According to LAK, NiAs-type NbS [P63/mmc] has an electronic DOS in a window of about ±0.2 eV centered on the Fermi energy of 0.681 states/eV per atom and a ⟨v_F⟩ of 5.275 10⁵ m/s. According to LAK, L12 Fe3Ga [Pm-3m] (-2% biaxial strain in the (001) plane) has an electronic DOS in a window of about ±0.2 eV centered on the Fermi energy of 0.552 states/eV per atom, a ⟨v_F⟩ of 4.178 10⁵ m/s, a spin polarisation near the Fermi level of -42.33 %, a largest on-site spin moment of 2.871 Bohr magnetons, an energy relative to the unstrained structure of -0.505 meV atom⁻¹ and an average of the two in-plane principal stresses (tension taken as positive) of -0.674 GPa. Experimentally, unstrained Fe3Ga (Fm-3m) has an ordered moment of 2.5 μB (for Fe). At the hybrid DFT (HSE06) level, Ta5Ru [Cmmm] shows an electronic DOS in a window of about ±0.2 eV centered on the Fermi energy of 0.686 states/eV per atom. At the r²SCAN+D3(BJ) level, V3Te2 [I4/mmm] shows an electronic DOS in a window of about ±0.2 eV centered on the Fermi energy of 0.709 states/eV per atom, a Hill shear modulus of 32.84 GPa, a Hill Young's modulus E_H of 84.64 GPa, an elastic constant C11 of 180.1 GPa, an elastic constant C12 of 78.74 GPa and an elastic constant C13 of 19.02 GPa. At the TPSS level, Sr2Pd2Ag [Immm] (under +1.5% shear between [010] and [100]) shows an electronic DOS in a window of about ±0.2 eV centered on the Fermi energy of 0.337 states/eV per atom. According to optB88-vdW, NbZr2C [Cmcm] (+3% biaxial strain in the (010) plane) has an electronic DOS in a window of about ±0.2 eV centered on the Fermi energy of 0.981 states/eV per atom. According to WC, NaAgS [P-6m2] has an electronic DOS in a window of about ±0.2 eV centered on the Fermi energy of 0.049 states/eV per atom. At the DFT (r2SCAN) level, LaPtSb [P3m1] shows an electronic DOS in a window of about ±0.2 eV centered on the Fermi energy of 0.363 states/eV per atom, a ⟨v_F⟩ of 3.679 10⁵ m/s, a polarization-averaged intraband plasma energy of 2.555 eV, a free-carrier plasma energy in the ab plane of 2.712 eV, a Drude plasma energy ħω_p along the c axis of 2.206 eV and an orientation-averaged ρλ product of 34.63 10⁻¹⁶ Ω m². According to DFT (r2SCAN), Ag2CrO2 [P-3m1] has an electronic DOS in a window of about ±0.2 eV centered on the Fermi energy of 0.353 states/eV per atom, a spin polarisation near the Fermi level of 84.77 % and a largest on-site spin moment of 2.444 Bohr magnetons. At the DFT (r2SCAN) level, Sr2PdSn3 [Cm] shows an electronic DOS in a window of about ±0.2 eV centered on the Fermi energy of 0.309 states/eV per atom, a polarization-averaged intraband plasma energy of 2.648 eV and an orientation-averaged ρλ product of 38.77 10⁻¹⁶ Ω m². At the DFT (r2SCAN) level, LaFe2C2 [I4/mmm] shows an electronic DOS in a window of about ±0.2 eV centered on the Fermi energy of 0.648 states/eV per atom. According to DFT-LDA, ScPd2Sb [I4/mmm] has an electronic DOS in a window of about ±0.2 eV centered on the Fermi energy of 0.213 states/eV per atom and a ⟨v_F⟩ of 3.284 10⁵ m/s. According to hybrid DFT (HSE06), Sc2Pd2PBiO2 [P4mm] has an electronic DOS in a window of about ±0.2 eV centered on the Fermi energy of 0.349 states/eV per atom. At the DFT (r2SCAN) level, AgAl3 [P2/c] shows an electronic DOS in a window of about ±0.2 eV centered on the Fermi energy of 0.320 states/eV per atom. According to rSCAN, PbMgBiH [P4/nmm] has an electronic DOS in a window of about ±0.2 eV centered on the Fermi energy of 0.067 states/eV per atom. At the LDA (VWN) level, Mg4CuGa [I422] (+3% biaxial strain parallel to (100)) shows an electronic DOS in a window of about ±0.2 eV centered on the Fermi energy of 0.359 states/eV per atom. According to r²SCAN+SOC, Ca2Os2Ge2C [C2/m] (+3.6% shear strain between [010] and [001]) has an electronic DOS in a window of about ±0.2 eV centered on the Fermi energy of 0.332 states/eV per atom. According to HSEsol+SOC, BaPtCu [P-6m2] has an electronic DOS in a window of about ±0.2 eV centered on the Fermi energy of 0.301 states/eV per atom and a ⟨v_F⟩ of 7.774 10⁵ m/s. According to DFT (r2SCAN), CuAuAgIn [P4_2/mmc] (lattice fixed to that of PdAuAgIn) has an electronic DOS in a window of about ±0.2 eV centered on the Fermi energy of 0.302 states/eV per atom. According to HSE03, Mg3Ru [P63/mmc] has an electronic DOS in a window of about ±0.2 eV centered on the Fermi energy of 0.462 states/eV per atom. At the DFT-LDA level, NbP (niobium monophosphide) [Cmcm] shows an electronic DOS in a window of about ±0.2 eV centered on the Fermi energy of 0.526 states/eV per atom and a ⟨v_F⟩ of 4.480 10⁵ m/s. At the DFT (r2SCAN) level, BaPtNiAs2 [I-4m2] shows an electronic DOS in a window of about ±0.2 eV centered on the Fermi energy of 0.736 states/eV per atom. According to TM, Ca2ZnSnN [P4/mmm] (lattice fixed to that of Ca2MgSnN) has an electronic DOS in a window of about ±0.2 eV centered on the Fermi energy of 0.547 states/eV per atom. At the DFT (r2SCAN) level, In4BN2Sb3 [R3m] (remark: doubtful) shows an electronic DOS in a window of about ±0.2 eV centered on the Fermi energy of 0.311 states/eV per atom.